LaAlB2O6 (space group R-3)
functional: DD-RSH-CAM
calculated lowest direct bandgap: 9.116 eV

C2H6N10O2 (space group P-1), at 1.5 GPa
functional: HLE16
calculated lowest direct bandgap: 3.500 eV

NaInAsH (space group P63mc)
functional: DD-RSH-CAM
calculated lowest direct bandgap: 1.833 eV

HfS3 (space group Cmcm), +2% (010) biaxial strain, out-of-plane dimension fixed
functional: HSE06+D3
calculated lowest direct bandgap: 1.910 eV
energy difference ΔE with respect to the unstrained lattice: 7.416 meV atom⁻¹
direction-averaged in-plane stress σip (positive for tension): 2.885 GPa
experimental value: HfS3 (monoclinic ZrSe3-type, P21/m): smallest direct gap 2.3 eV (nanostructure, UV-vis-NIR absorption)

SnPb4S2Te3 (space group I4mm), (001) biaxial strain, ε = +0.8%
functional: HSE06
calculated lowest direct bandgap: 0.391 eV
energy difference ΔE with respect to the unstrained lattice: 1.368 meV atom⁻¹
direction-averaged in-plane stress σip (positive for tension): 0.917 GPa

GaS (space group R-3m), at 1 GPa
functional: HSE06+D3
calculated lowest direct bandgap: 2.668 eV
directional harmonic mean hole mass ⟨1/mh*⟩⁻¹: 0.440 m_0
experimental value: GaS (3-layer polytype, R-3m): band gap 2.55 eV (film, room-temperature photoluminescence)

Ag6Ge2O7 (space group P21), +2% uniaxial strain along [001]
functional: HISS
calculated lowest direct bandgap: 2.157 eV

ordered RbTe0.5Se0.5S2 (space group P1), uniaxial strain ε = +2.4% along [001]
functional: HSE06
calculated lowest direct bandgap: 2.070 eV
energy difference ΔE with respect to the unstrained lattice: 0.563 meV atom⁻¹
axial stress under uniaxial loading (tensile positive): 0.220 GPa

bismuthinite (Bi2S3) (space group Pnma), at 6 GPa
functional: LDA
calculated lowest direct bandgap: 0.969 eV
experimental value: Bi2S3 (Pnma): smallest direct gap 1.7 eV (electrodeposited film)

AsCl3 (space group R-3), at 8 GPa
functional: GW (G₀W₀@PBE)
calculated lowest direct bandgap: 4.846 eV

ordered HfS1.5Se0.5 (space group Cm)
functional: evGW0@r²SCAN
calculated lowest direct bandgap: 2.577 eV

Cd3Hg2ZnSe6 (space group P3m1)
functional: HSE06
calculated lowest direct bandgap: 0.735 eV

C2As2F12N2Te4 (space group P21/c), at 2 GPa
functional: HSE06+D3
calculated lowest direct bandgap: 2.122 eV

MgCdZnSe3 (space group P63mc), at 6 GPa
functional: DSH
calculated lowest direct bandgap: 2.857 eV

ordered MgGa0.5Al1.5O4 (space group R3m), (10-10) biaxial strain, ε = +1.2%
functional: DD-RSH-CAM
calculated lowest direct bandgap: 7.216 eV

ordered Ba0.5Ca0.5SrZnBi2 (space group Cm), +3% (001) biaxial strain, out-of-plane dimension fixed
functional: HSE06
calculated lowest direct bandgap: 0.174 eV